Computed values

Formula; Symmetry; Case; expt.; Functional; Remark; Computed band gap [eV]
hexagonal Ba2Au2SnAs; P-6m2; (11-20) face, d_slab = 4.6 Å; -; HSE; -; 0.00
monoclinic Ca2Fe2Ge2N; C2/m; -; -; HSE; -; 0.00
tetragonal Pd4In3Al; P4/mmm; (110) face, d_slab = 4.4 Å; -; HSE12; -; 0.00
tetragonal HfTaSe; P4/nmm; 2D sheet, 2-layer-thick film; -; HSE03; -; 0.00
rhombohedral HgZn3S3Se; R3m; (11-20) face, d_slab = 3.9 Å; -; GGA-PBEsol; -; 2.15
trigonal LaH2I; P-3m1; 2D sheet, 2-layer-thick film; -; r2SCAN+D3(BJ)+SOC; -; 2.53
orthorhombic LaFePtB2; F222; -; -; HSEsol; -; 0.00
epsilon-InSe; P-6m2; 2D sheet, 3-layer-thick film; InSe (P-6m2): optical gap = 2.84 eV (film, 1 layer, 300 K, photoluminescence); HSE06@PBE; -; 1.46
orthorhombic LaAuZn2; Cmcm; (001) face, d_slab = 13.5 Å; -; BLYP; -; 0.00
monoclinic Y3Te2S2; C2/m; -; -; HSEsol; -; 0.00
tetragonal CoCuSn4; P4/mmm; (101) face, d_slab = 3.6 Å; -; HSE12s; -; 0.00
PbMgAsO4F; C2/c; -; -; HSE; -; 4.75
ScPd4Au3; I4/mmm; (100) surface, 8.2 Å film; -; GGA-PBEsol; doubtful: so small a gap may close between the k-points; 0.02
tetragonal Ti4FeZn; P4/mmm; (101) face, d_slab = 11.3 Å; -; HSE; -; 0.00
monoclinic KCl2; C2/m; (010) face, d_slab = 10.8 Å; -; TPSS; -; 2.26
Co5GaAl4; P4/mmm; (110) surface, 4.0 Å film; -; GGA-PBEsol; -; 0.00
tetragonal ScCo4Sn2Ge4; I-42m; (001) face, d_slab = 12.4 Å; -; HSEsol; -; 0.00
monoclinic HgAlGaSe2Te2; C2; -; -; r2SCANh; -; 1.92
LaBiO4; -; (001) slab, about 10 Å thick, orientation given in the ordered crystal's axes, with sulfur in place of the outermost oxygen; -; HISS; -; 1.71
tetragonal Ta5Pd; P4/mmm; -; -; HISS; -; 0.00
tetragonal NiPO4; I41md; -; -; SCAN0; -; 2.67
orthorhombic MgZn2Sn5O8; Pmm2; -; -; HSE; -; 1.78
monoclinic SrH2PbO2Br2; Cm; (010) face, d_slab = 8.1 Å; -; sX-LDA; -; 3.96
monoclinic La3Ni4Si2; C2/m; -; -; LDA; -; 0.00